DFT results

compound & symmetry & method & result & observed \\
\hline
delafossite AlCuO2 & #166 & PBE+D3(BJ) & static ε_r 9.6 & static permittivity 9.3 (single crystal, in the basal plane, infrared reflectance and fringe fit) \\
AlAs & - & DFT-PBEsol & ρ_calc 3.690 g cm⁻³; average nearest-neighbor distance 2.460 Å; cell length a 5.682 Å; mean distance d_avg of the 4 nearest atoms from the As site 2.460 Å & density 3.76 g/cm³ (zincblende, calculated from lattice parameter), a = 5.661 Å (zincblende, 298 K) \\